DFT results

rhombohedral Bi₂CaO₄ (R-3m) | HSE | calculated smallest direct gap: 3.643 eV | hole mass (harmonic mean over directions): 1.134 m_e
VSe2H (R3m), sheet, 1 layer | r²SCAN | calculated smallest direct gap: 1.968 eV
(100)-oriented orthorhombic TlK₂PO₄ surface (Imm2), 11.3 Å thin film | GGA-PBEsol | calculated smallest direct gap: 3.464 eV
(110)-oriented cubic IrPbNaH₆ surface (F-43m), 10.4 Å thin film | optB88-vdW | calculated smallest direct gap: 2.184 eV
orthorhombic silicon monotelluride (Cmc2₁), nanosheet, layer count 3 | optPBE-vdW | calculated smallest direct gap: 0.316 eV
orthorhombic AlGaS₃ (Cmc2₁), nanosheet, layer count 2 | r2SCAN+D3(BJ) | calculated smallest direct gap: 3.294 eV
rhombohedral Sb₂S₂Te (R-3m), nanosheet, layer count 2 | PBEsol+D3 | calculated smallest direct gap: 0.660 eV
In2Al3P3Sb2 (R3m) | HISS | calculated smallest direct gap: 0.563 eV | hole mass (harmonic mean over directions): 0.231 m_e
K2AgCoH6 (P-3m1), (11-20) surface, 11.2 Å film | r²SCAN | calculated smallest direct gap: 1.747 eV
(110)-oriented orthorhombic BiCuSF₂ surface (Cmcm), 14.7 Å thin film | HLE16 | calculated smallest direct gap: 2.809 eV
MgCdZn2Se4 (Cm), (010) surface, 4.1 Å film | GGA-PBEsol | calculated smallest direct gap: 2.385 eV
monoclinic LiH₂N (C2/c), nanosheet, layer count 2 | HSE06+D3 | calculated smallest direct gap: 4.090 eV | hole mass (harmonic mean over directions): 1.001 m_e
(010)-oriented triclinic Ba₂Se₃ surface (P-1), 14.7 Å thin film | TASK | calculated smallest direct gap: 2.497 eV
monoclinic Ga₂In₂SSe₃ (Pm), nanosheet, layer count 2 | HSE06+D3 | calculated smallest direct gap: 2.136 eV
(110)-oriented tetragonal tantalum dioxide surface (I4₁/a), 6.8 Å thin film | HSE | calculated smallest direct gap: 1.408 eV [lab value: TaO2 (P42/mnm): band gap 0.3 eV (film, spectroscopic ellipsometry)]
tetragonal Zn₂MgSe₃ (I-4m2) | HSE | calculated smallest direct gap: 2.678 eV
BaScAuTe3 (P21/m), (010) surface, 13.0 Å film | rev-vdW-DF2 | calculated smallest direct gap: 0.961 eV
(100)-oriented tetragonal InCuMg₂S₄ surface (I-42m), 8.4 Å thin film | HSE | calculated smallest direct gap: 2.448 eV
(100)-oriented tetragonal Cd₅OS₄ surface (I-4m2), 4.1 Å thin film | HISS (remark: doubtful: the cells may differ in a second way, such as a distortion that only some of them made, so their differences needn't come from the stated change) | calculated smallest direct gap: 2.946 eV
rhombohedral ordered Hg₀.₅Zn₀.₅S (R3m) | HSE | calculated smallest direct gap: 1.423 eV
Mg2Cd2HgTe5 (Imm2) | HSE | calculated smallest direct gap: 1.790 eV
monoclinic SnTeS₄ (C2/m), nanosheet, 1 layer thick | r2SCAN+D3(BJ)-ATM+SOC | calculated smallest direct gap: 1.252 eV
monoclinic MoWSSe₃ (P2₁/m), nanosheet, layer count 4 | TM | calculated smallest direct gap: 1.428 eV
TlLi₂AsI₆, (11-20)-cut slab, about 11 Å thick, orientation given in the ordered crystal's axes, with bromine in place of the outermost iodine | LDA (remark: doubtful: a label or description may not fit the structure that was computed) | calculated smallest direct gap: 1.727 eV